GGA-PBEsol predicts that AuGaTe2 (P1) has an a of 4.345 angstrom, a lattice constant b of 7.289 angstrom, a lattice parameter c of 8.121 angstrom, a calculated density of 7.774 g/cm³, an avg. NN distance r$_{NN}$ of 2.589 angstrom and a mean Au–neighbor distance (4 nearest neighbors) of 2.675 angstrom.

r2SCAN+D3(BJ) gives ThOI$_2$ (Cm, monoclinic) an a of 6.987 angstrom, a lattice constant b of 4.034 angstrom, a lattice parameter c of 8.539 angstrom, a calculated density of 7.197 g/cm³, an avg. NN distance r$_{NN}$ of 2.826 angstrom and a mean Th–neighbor distance (3 nearest neighbors) of 2.329 angstrom.

r²SCAN gives Cu$_3$AlS$_4$ (I$\bar{4}$2m, tetragonal) (under uniaxial strain of +2.25% in the [001] direction) an a of 5.159 angstrom, a lattice parameter c of 10.80 angstrom, a calculated density of 3.997 g/cm³, an avg. NN distance r$_{NN}$ of 2.267 angstrom, a shortest Al–neighbor distance in the first coordination shell of 2.269 angstrom and a longest Al–neighbour distance in the first coordination sphere of 2.269 angstrom.

r²SCAN predicts that K$_4$InI$_3$Br$_2$ (C2/m, monoclinic) has an a of 15.39 angstrom, a lattice constant b of 6.904 angstrom, a lattice parameter c of 10.90 angstrom, a calculated density of 3.282 g/cm³, an avg. NN distance r$_{NN}$ of 3.359 angstrom and a lattice angle β of the conventional cell of 134.8 deg.

r2SCAN+D3(BJ) predicts that InSiTe2S (C2) (at 2 GPa) has an a of 6.745 angstrom, a lattice constant b of 11.58 angstrom, a lattice parameter c of 6.800 angstrom, a calculated density of 5.383 g/cm³, an avg. NN distance r$_{NN}$ of 2.394 angstrom and a shortest Te–neighbor distance in the first coordination shell of 2.498 angstrom.

r²SCAN predicts that chalcopyrite MgSiP$_2$ (I$\bar{4}$2d, tetragonal) (under uniaxial strain of -0.75% in the [001] direction) has an a of 5.729 angstrom, a lattice parameter c of 10.11 angstrom, a calculated density of 2.289 g/cm³, an avg. NN distance r$_{NN}$ of 2.322 angstrom, a shortest P–neighbor distance in the first coordination shell of 2.248 angstrom and a longest P–neighbour distance in the first coordination sphere of 2.248 angstrom. Experimentally, unstrained MgSiP2 (chalcopyrite, I-42d) has a = 5.72, c = 10.12 Å (298 K) and a density of 2.3 g/cm³ (298 K, X-ray).

r²SCAN gives W$_2$InGaO$_8$ (Imm2, orthorhombic) an a of 6.594 angstrom, a lattice constant b of 6.595 angstrom, a lattice parameter c of 6.250 angstrom, a calculated density of 8.312 g/cm³, an avg. NN distance r$_{NN}$ of 1.959 angstrom and a shortest O–neighbor distance in the first coordination shell of 1.909 angstrom.

r²SCAN predicts that orthorhombic BaSi$_2$ (biaxial ε$_∥$ = -0.8%, (010) plane) has an a of 8.976 angstrom, a lattice constant b of 6.788 angstrom, a lattice parameter c of 11.51 angstrom, a calculated density of 3.667 g/cm³, an avg. NN distance r$_{NN}$ of 2.726 angstrom and a shortest Si–neighbor distance in the first coordination shell of 2.383 angstrom. When BaSi2 (Pnma) is measured, a = 8.92, b = 6.75, c = 11.57 Å (diffraction, on the paper's own axes). When unstrained BaSi2 (orthorhombic BaSi2 type, Pnma) is measured, the density is 3.68 g/cm³.

r²SCAN predicts that NiCu$_2$ (P$\bar{3}$m1, trigonal) has an a of 2.494 angstrom, a lattice parameter c of 6.138 angstrom, a calculated density of 9.331 g/cm³, an avg. NN distance r$_{NN}$ of 2.488 angstrom and a mean Ni–neighbor distance (12 nearest neighbors) of 2.491 angstrom.

r²SCAN gives Pt$_4$GeSi (P4/mmm, tetragonal) an a of 3.950 angstrom, a lattice parameter c of 6.174 angstrom, a calculated density of 15.19 g/cm³ and an avg. NN distance r$_{NN}$ of 2.479 angstrom.

r²SCAN predicts that L12 Pd3Sn (Pm-3m) has an a of 4.001 angstrom, a calculated density of 11.36 g/cm³, an avg. NN distance r$_{NN}$ of 2.829 angstrom, a shortest Sn–neighbor distance in the first coordination shell of 2.829 angstrom and a longest Sn–neighbour distance in the first coordination sphere of 2.829 angstrom. In the lab, Pd3Sn (Pm-3m) shows a = 3.978 Å (ordered Cu3Au type).

r²SCAN predicts that KTlI$_2$ (R3m, rhombohedral) has an a of 4.874 angstrom, a lattice parameter c of 26.05 angstrom, a calculated density of 4.623 g/cm³, an avg. NN distance r$_{NN}$ of 3.541 angstrom, a shortest Tl–neighbor distance in the first coordination shell of 3.530 angstrom and a longest Tl–neighbour distance in the first coordination sphere of 3.543 angstrom.

r²SCAN predicts that rhombohedral Al$_4$C$_3$ (under uniaxial strain of -4.5% in the [1$\bar{1}$00] direction) has an a of 3.237 angstrom, a lattice parameter c of 25.02 angstrom, a calculated density of 3.066 g/cm³, an avg. NN distance r$_{NN}$ of 1.939 angstrom, a shortest C–neighbor distance in the first coordination shell of 1.913 angstrom and a longest C–neighbour distance in the first coordination sphere of 2.180 angstrom. In experiments on unstrained Al4C3 (R-3m), a = 3.338, c = 25.002 Å (powder X-ray diffraction). In experiments on unstrained Al4C3 (hexagonal, R-3m), the density is 2.95 g/cm³ (298 K).

HSE gives CdHgS$_2$ (P3m1, trigonal) an a of 4.181 angstrom, a lattice parameter c of 20.40 angstrom, a calculated density of 6.082 g/cm³ and an avg. NN distance r$_{NN}$ of 2.555 angstrom.

HSE predicts that SrCaCdAsSb (Cmc2$_1$, orthorhombic) (under uniaxial strain of -1% in the [100] direction) has an a of 4.476 angstrom, a lattice constant b of 17.26 angstrom, a lattice parameter c of 7.656 angstrom, a calculated density of 4.906 g/cm³, an avg. NN distance r$_{NN}$ of 2.880 angstrom and a shortest Sb–neighbor distance in the first coordination shell of 2.942 angstrom.

r²SCAN gives MgCdZn$_2$O$_4$ (Amm2, orthorhombic) an a of 3.316 angstrom, a lattice constant b of 7.840 angstrom, a lattice parameter c of 8.254 angstrom, a calculated density of 5.130 g/cm³ and an avg. NN distance r$_{NN}$ of 1.986 angstrom.

r2SCAN+D3(BJ) gives GeAsSe (Pnna) (-1.5% biaxial strain in the (001) plane) an a of 5.005 angstrom, a lattice constant b of 10.03 angstrom, a lattice parameter c of 12.07 angstrom, a calculated density of 4.966 g/cm³, an avg. NN distance r$_{NN}$ of 2.379 angstrom and a shortest Se–neighbor distance in the first coordination shell of 2.346 angstrom. In the lab, GeAsSe (Pnna) shows a = 5.062, b = 10.117, c = 11.687 Å (diffraction, on the paper's own axes). In the lab, unstrained GeAsSe (Pnna) shows a density of 5.03 g/cm³ (X-ray density, X-ray diffraction).

r²SCAN predicts that Al4GaInP6 (P3m1) has an a of 3.919 angstrom, a lattice parameter c of 19.23 angstrom, a calculated density of 3.105 g/cm³, an avg. NN distance r$_{NN}$ of 2.378 angstrom, a shortest In–neighbor distance in the first coordination shell of 2.479 angstrom and a longest In–neighbour distance in the first coordination sphere of 2.550 angstrom.

r²SCAN gives Hg$_4$Zn$_2$S$_3$Se$_3$ (P3m1, trigonal) (biaxial ε$_∥$ = -0.75%, (0001) plane) an a of 4.100 angstrom, a lattice parameter c of 20.78 angstrom, a calculated density of 6.951 g/cm³, an avg. NN distance r$_{NN}$ of 2.496 angstrom, a shortest S–neighbor distance in the first coordination shell of 2.320 angstrom and a longest S–neighbour distance in the first coordination sphere of 2.559 angstrom.

r²SCAN gives LuRu2GeSi (Fmm2) an a of 5.903 angstrom, a lattice constant b of 5.904 angstrom, a lattice parameter c of 9.551 angstrom, a calculated density of 9.535 g/cm³, an avg. NN distance r$_{NN}$ of 2.515 angstrom and a mean Lu–neighbor distance (18 nearest neighbors) of 3.225 angstrom.

r²SCAN predicts that Y$_2$CuAgSn (Amm2, orthorhombic) has an a of 3.617 angstrom, a lattice constant b of 4.424 angstrom, a lattice parameter c of 14.06 angstrom, a calculated density of 6.908 g/cm³, an avg. NN distance r$_{NN}$ of 2.804 angstrom and a shortest Ag–neighbor distance in the first coordination shell of 2.615 angstrom.

r²SCAN predicts that La$_4$PAsSb$_2$ (P2/m, monoclinic) has an a of 7.751 angstrom, a lattice constant b of 4.475 angstrom, a lattice parameter c of 7.808 angstrom, a calculated density of 5.880 g/cm³, an avg. NN distance r$_{NN}$ of 3.132 angstrom and a lattice angle β of the conventional cell of 109.3 deg.

HSE predicts that CaCd$_2$Zn$_2$Te$_5$ (R3m, rhombohedral) (under uniaxial strain of +1.5% in the [0001] direction) has an a of 4.533 angstrom, a lattice parameter c of 58.22 angstrom, a calculated density of 4.971 g/cm³, an avg. NN distance r$_{NN}$ of 2.765 angstrom, a shortest Ca–neighbor distance in the first coordination shell of 2.980 angstrom and a longest Ca–neighbour distance in the first coordination sphere of 3.146 angstrom.

HSE gives Si$_2$CN$_4$ (Aea2, orthorhombic) (under uniaxial strain of +2.4% in the [100] direction) an a of 5.617 angstrom, a lattice constant b of 13.80 angstrom, a lattice parameter c of 4.848 angstrom, a calculated density of 2.196 g/cm³, an avg. NN distance r$_{NN}$ of 1.489 angstrom and a shortest N–neighbor distance in the first coordination shell of 1.198 angstrom. Experiment gives Si2CN4 (Aea2) a = 5.44, b = 13.58, c = 4.81 Å (powder, diffraction, on the paper's own axes).